First-principles data

NiCo2V (R-3m) by PBEsol → volumetric mass density 8.95 g/cm^3, energy relative to competing phases -4 meV atom⁻¹, D(E_F) 0.75 per eV per atom
CaCu2O4 (I41/a) by r²SCAN+U+rVV10 → net magnetic moment μ 0.00 μB per atom
BiSbTe2S (R3m) by r²SCAN+rVV10 → net magnetic moment μ 0.00 μB per atom
P2Te2O9 (Cc) by HSE06 → calculated band gap 5.17 eV [observed: band gap 4.3 eV]
adamite (Zn2AsO5H) by r²SCANh → ε_s 7.7
2H-tungsten(IV) telluride by r²SCAN+rVV10 → modulus of elasticity in shear 32 GPa, E 77 GPa [observed: WTe2 (Pmn21): Young's modulus 149.1 GPa (monolayer)]
Al2NiHf6 (P-62m) by r2SCAN → avg. imaginary dielectric constant from band-to-band transitions (800–2500 nm) 25.0, ⟨σ_abs⟩/V over the 700–1350 nm band for a small sphere in H₂O 5.8 μm² per μm³, ⟨σ_abs⟩/V over the 400–700 nm band for a small sphere in H₂O 14.5 μm² per μm³
LaNiSi2 (Cmcm) by r2SCAN → enthalpy of formation -0.83 eV atom⁻¹
Rh2O3 (dirhodium trioxide) (R-3c) by HSE06 → calculated smallest direct band-gap energy E_g,dir 2.71 eV [observed: Rh2O3 (III, Pbca): band gap 1.2 eV]
GaLaTe2 (P2_1/m) by HSEsol → calculated band gap 1.45 eV
AlTaHfC (P6_3mc) by r²SCAN with the coupling to phonons → r2SCAN Sommerfeld coefficient 3.56 mJ/(mol K²)
CaZrO3 (calcium zirconium trioxide) (R3c) by r2SCAN → volumetric mass density 4.50 g/cm^3, energy relative to competing phases 12 meV atom⁻¹, cohesive energy of the solid 6.84 eV atom⁻¹ [observed: CaZrO3 (perovskite type, Pnma): density 4.621 g/cm³ (X-ray cell volume)]
Mo3Al4Si2 (C2), (13-2) surface by r2SCAN → surface formation energy 2.06 J/m^2
(3-2-12)-oriented SnSr3N3 surface (R-3) by r2SCAN → IP 2.66 eV
SnMnLi2O4 (Pc) by r2SCAN → calculated band gap 1.06 eV
CuCaAs (P6_3/mmc) by r2SCAN → volumetric mass density 4.99 g/cm^3, energy relative to competing phases -92 meV atom⁻¹, cohesive energy of the solid 3.90 eV atom⁻¹
yuanjiangite (SnAu), (11-22) surface plane by r2SCAN → WF 4.43 eV
PtSeS (P3m1) by r2SCAN → volume 21.6 Å³ per atom
AlAsO3 (aluminium arsenite) (R-3) by r²SCAN0 → volume 12.9 Å³ per atom
Li2PbO3 (lithium metaplumbate) (C2/c) by HSE06 → net magnetic moment μ 0.00 μB per atom
Mg3Al14O24 (Cm) by AMSET (on r²SCAN's bands) → electron mobility (μ_e) in the PD 241.0 cm²/Vs, hole drift mobility in the photodiode 3.9 cm²/Vs
skutterudite Ir2Sn3S3 by r²SCAN's bands fitted to HSE06's (with spin-orbit coupling) → input bandgap (HSE06+SOC) 1.34 eV
cubic antiperovskite Sr3SbN by r²SCAN's bands fitted to HSE06's (with spin-orbit coupling) → input bandgap (HSE06+SOC) 0.86 eV
BeVS3 (Cmc21), (100) surface by r2SCAN → surface formation energy 0.04 J/m^2
Ba10Sb4O3 (I4/mmm) by r2SCAN → volumetric mass density 5.54 g/cm^3, energy relative to competing phases 37 meV atom⁻¹, cohesive energy of the solid 4.07 eV atom⁻¹, D(E_F) 0.42 per eV per atom
chalcopyrite CdSiSb2 by r²SCAN+rVV10 → volumetric mass density 5.33 g/cm^3, energy relative to competing phases 79 meV atom⁻¹, cohesive energy of the solid 2.90 eV atom⁻¹
Ir2Mg3P2 (C2/m) by r2SCAN → volume 16.3 Å³ per atom
ordered Ga0.5Al0.5As0.5P0.5 (R3m) by perturbation theory (r²SCAN) → ε_∞ used in AMSET 9.0
SnMgCu2Te4 (I-42m) by HSE06 → calculated smallest direct band-gap energy E_g,dir 0.93 eV, calculated E_g (with SOC) 0.71 eV
V10Ge3Si3 (Fmm2) by r2SCAN → enthalpy of formation -0.54 eV atom⁻¹
Ba2ZnS3 (Pnma) by Boltzmann equation in r²SCAN+rVV10 → proportion of κ_L due to wave-like phonon tunnelling at 300 K (Boltzmann equation, r2SCAN) 7.10 %, κ_ph anisotropy ratio (max/min, 300 K, r2SCAN-BTE) 1.35, minimum over directions of the lattice thermal conductivity (LTC) at 300 K using r²SCAN with a dispersion correction 1.90 W/(m K), average phonon linewidth-to-frequency ratio at 300 K from the Boltzmann transport equation with r2SCAN 2.03 %, κ_l,avg (300 K, phonon BTE, r2SCAN) 2.21 W/(m K)
half-Heusler TiNiSn (F-43m) by r²SCAN+rVV10 → volume 17.0 Å³ per atom [observed: volume 17.44 Å³/atom (diffraction)]